Simulation summary

| Formula | Symmetry | Case | experimental value | Functional | Remark | Result |
|---|---|---|---|---|---|---|
| InVC2 | R3m, No. 160 | biaxially strained by +4.5% in the (11-20) plane | - | PBE | - | E(ε) − E(0) 38.60 meV per atom; ⟨σ_∥⟩ (tension positive) 9.392 GPa |
| PdNi2 | I4/mmm, No. 139 | antiferromagnetic order between adjacent (100) planes | - | WC | doubtful | electronic density of states near the Fermi level (within about 0.4 eV) 2.048 states/eV per atom |
| CuCo2Ni | P-6m2, No. 187 | - | - | EAM (force field) | - | volume 11.3 Å^3/atom |
| NaFeO2 | C2/m, No. 12 | biaxially strained by +1.6% in the (100) plane | unstrained NaFeO2 (β, Pna21): ordered moment = 4.2 μB (for Fe, 290 K) | r²SCAN | - | largest local magnetic moment (spin contribution) 4.087 μ_B |
| PbAl2ZrO6 | R32, No. 155 | - | - | vdW-DF-C09 | - | electron band mass 1.32 m₀ |
| BiAlPAs | Pmm2 | at 1 GPa | - | PBEsol | - | a-axis length 4.015 angstrom; unit cell dimension b 4.241 angstrom; cell parameter along the c axis 6.261 angstrom; density 5.325 g/cm3; nearest-neighbor distance averaged over all atoms 2.484 angstrom; distance from phosphorus to the closest atom in its first coordination shell 2.357 angstrom |
| CdZn3S4 | Pm | - | Cd0.25Zn0.75S (alloy, P63mc): band gap = 3.2 eV (film, optical absorption) | WC | - | theoretical VBM–CBM gap 1.65 eV |
| RbCdBr3 | P63mc, No. 186 | - | - | rSCAN | - | E − E(Pm-3m) -18.77 meV per atom |
| TaNbMo2P4 | Amm2, No. 38 | ε_biax = +3% in the (001) plane, all other strains zero | - | MACE-MPA-0 (machine-learned potential) | - | E(ε) − E(0) 38.95 meV per atom; ⟨σ_∥⟩ (tension positive) 12.74 GPa |
| Cd3S2Se | P3m1, No. 156 | - | - | PBE | - | volume 27.2 Å^3/atom |
| Sr2InNiO5 | Ima2 | - | - | PBE+U | - | a-axis length 16.99 angstrom; unit cell dimension b 5.626 angstrom; cell parameter along the c axis 5.385 angstrom |
| MoTaS2Se2 | P-6m2, No. 187 | - | - | PBE | doubtful: it includes the strain energy of another functional's geometry | ΔE_f -0.86 eV per atom |
| ReTe2 | Pa-3, No. 205 | - | - | AM05 | - | volume 22.5 Å^3/atom |
| α-GeSe | Pnma, No. 62 | uniaxial strain ε = -4.5% along [001] | GeSe (Pnma): a = 10.818, b = 3.833, c = 4.388 Å (powder XRD, on the paper's own axes) | rev-vdW-DF2 | doubtful | a-axis length 11.20 angstrom; mean lateral strain ε_lat 1.651 % |
| Nb2TaMoP4 | P-6m2, No. 187 | in the W2TaMoP4 lattice | - | PBE | - | electronic density of states near the Fermi level (within about 0.4 eV) 0.324 states/eV per atom |
| LaYSc2O6 | P4/mmm, No. 123 | - | - | LDA | - | hole eff. mass (directional harmonic avg.) 0.701 m₀ |